Hg2 Mg1 Te3 (Cc) / r2SCAN meta-GGA / volume: 34.9 Å³ per atom
As1 Ba3 Hf3 P5 (Cm) / PET-OMat-S (machine-learned potential) / volume: 25.1 Å³ per atom
C4 Si1 Ti2 W1 (Pm) / DFT (PBEsol) / volume: 12.2 Å³ per atom
C4 Mg1 Sr1 (C2/m) / PET-OMat-S (machine-learned potential) / volume: 15.6 Å³ per atom
Pb6 S1 Se3 Te2 (C2/m) / GFN1-xTB (tight binding) / volume: 26.7 Å³ per atom
SrMgP2O7 (C2) / AM05 / volume: 12.3 Å³ per atom [experiment: SrMgP2O7 (P21/c): volume 12.72 Å³/atom (293 K, diffraction)]
Hf2 Ir8 Ti1 Zn4 Zr1 (Imm2) / r2SCAN meta-GGA / volume: 15.2 Å³ per atom
Ga4 Mg1 Sr1 (P6̄m2) / r2SCAN meta-GGA / volume: 21.1 Å³ per atom
N2 O1 Ta1 Y1 (Pmc2₁) / MACE-MPA-0 (machine-learned potential) / volume: 13.2 Å³ per atom
Ga1 S4 Se4 Ta4 (F4̄3m) / DFT (PBEsol) / volume: 20.6 Å³ per atom
ordered Sn₁.₅Si₁.₅N₄ (Cc) / MACE-MPA-0 (machine-learned potential) / volume: 13.7 Å³ per atom
Cs8AgAu3Bi4 (C2/m) / PET-OMAD-S (machine-learned potential) / volume: 41.8 Å³ per atom
Ba5 Bi2 O2 (C2/m) / SevenNet-l3i5 (machine-learned potential) / volume: 35.9 Å³ per atom
Au1 In1 (P6₃/mmc) / r2SCAN meta-GGA / volume: 22.3 Å³ per atom
Cu2 Ga1 Ni3 (P3̄m1) / r2SCAN meta-GGA / volume: 11.2 Å³ per atom
TaW2 (P21/m) / DFT-LDA / volume: 15.9 Å³ per atom
C1 Fe2 Ge1 Sc1 (Cmcm) / r2SCAN meta-GGA / volume: 12.7 Å³ per atom
ordered Al₀.₅In₀.₅N (Cmmm) / r2SCAN meta-GGA / volume: 13.4 Å³ per atom
Rh2NiInB (P4/mmm) / DFT (PBEsol) / volume: 13.0 Å³ per atom
Ca4Ga2N (I41/amd) / PET-OMAD-S (machine-learned potential) / volume: 22.4 Å³ per atom
Hg1 P2 (P4₃2₁2) / SevenNet-l3i5 (machine-learned potential) / volume: 24.0 Å³ per atom
Ir1 Se3 Y4 (Cmmm) / DFT (PBEsol) / volume: 23.5 Å³ per atom
In3 Ir2 Ti3 (P6̄2m) / PET-MAD-S 1.6 (machine-learned potential) / volume: 17.7 Å³ per atom
LaNiAs2 (P4/nmm) / DFT (PBEsol) / volume: 19.7 Å³ per atom
Co1 Sc5 (C2/m) / MACE-MPA-0 (machine-learned potential) / volume: 21.7 Å³ per atom
Ca1 Cd1 Cu4 O6 (Pmm2) / SevenNet-0 (machine-learned potential) / volume: 12.6 Å³ per atom
As4 Ga2 In3 P1 (Imm2) / DFT (PBEsol) / volume: 25.4 Å³ per atom
Br1 Sb1 Sr2 (I4₁/amd) / r2SCAN meta-GGA / volume: 36.6 Å³ per atom
Mg2 O8 Sn3 (C2/m) / WC / volume: 12.9 Å³ per atom
Ta4Nb4Mo (I4/mmm) / r2SCAN meta-GGA / volume: 17.7 Å³ per atom
Ru1 Sc4 Zn1 (P4/mmm) / r2SCAN meta-GGA / volume: 20.4 Å³ per atom
Al1 As1 In4 P4 (I4̄m2) / DFT (PBEsol) / volume: 24.8 Å³ per atom